Computed values

scandium oxide [No. 12] by GAM -> average volume per atom 12.5 Å^3/atom [experiment: Sc2O3 (Ia-3): volume 11.80 Å³/atom (diffraction)]
HfPtNiCu [No. 216] by SOGGA -> average volume per atom 14.2 Å^3/atom
OsRuP4 [No. 10], using the OsRuAs4 cell parameters by DFT (PBEsol) (remark: doubtful) -> low-frequency dielectric constant 39.0
ZrVMo [No. 156] by PET-OMAD-S (machine-learned potential) -> VRH shear modulus G 38.44 GPa, Young's modulus (Voigt–Reuss–Hill average) 106.3 GPa, elastic constant C11 200.6 GPa, elastic constant C12 158.5 GPa, elastic constant C13 114.7 GPa, elastic constant C33 188.6 GPa
RbCdYBr5Cl [No. 1], ε_[001] = +2%, uniaxial by DFT (PBEsol) -> lowest Γ-point phonon frequency excluding acoustic modes (imaginary reported as negative) 30.56 cm^-1, orientationally averaged electronic relative permittivity εr,∞ 3.084, n∞ (orientational average) 1.756
Sc6WO12 [No. 148], under +5.4% shear between [1-100] and [0001] by DFT (PBEsol) -> lowest Γ-point phonon frequency excluding acoustic modes (imaginary reported as negative) 123.7 cm^-1
RuNiCu [No. 99] by hybrid DFT (HSE06) (remark: doubtful: it relaxed to a cell whose proportions differ from the given one's by over 8%) -> total magnetic moment per atom 0.91 μ_B/atom
KHI2 [No. 140] by DFT (r2SCAN) -> density ρ 3.489 g/cc, nearest-neighbor distance averaged over all atoms 2.357 Å, cell parameter a 8.044 Å, length of lattice vector c 8.647 Å, mean distance between the I site and its first-shell neighbors 1.912 Å
Zr2NS [No. 194] by DFT (r2SCAN) -> ΔEf -1.84 eV atom⁻¹
anti-ReO3 copper nitride, ε_[111] = +3%, uniaxial by AM05 (remark: without LO-TO splitting) -> ω_max(Γ) 675 cm^-1 [experiment: Cu3N (cubic anti-ReO3, Pm-3m): highest zone-centre phonon 629.1 cm⁻¹ (film, FTIR reflectivity and transmissivity)]
V2Os [No. 164], using the Nb2Os cell parameters by DFT (r2SCAN) -> nearest-neighbor distance averaged over all atoms 2.742 Å, average nearest-neighbor distance at the 8-coordinate V site 2.775 Å
Cu3AsTe4 [No. 121], ε_[100] = +1%, uniaxial by DFT (r2SCAN) -> N(E) within ~0.2 eV of EF 0.326 states/eV per atom, strain energy 0.376 meV per atom, tension-positive uniaxial stress 0.433 GPa
Ba2LaNbO6 [No. 148], +1.6% (0001) biaxial strain, out-of-plane dimension fixed by hybrid DFT (HSE06) -> calculated direct gap Eg,dir 4.608 eV
AgP2 [P21/c] by DFT (PBEsol) -> average volume per atom 18.3 Å^3/atom [experiment: volume 18.76 Å³/atom (diffraction)]
Si4C3Ge [No. 25], +1% (001) biaxial strain by PET-MAD-S 1.6 (machine-learned potential) -> average volume per atom 12.5 Å^3/atom
TiIrCoIn [No. 216] by SevenNet-l3i5 (machine-learned potential) -> lowest Γ-point phonon frequency excluding acoustic modes (imaginary reported as negative) 64.74 cm^-1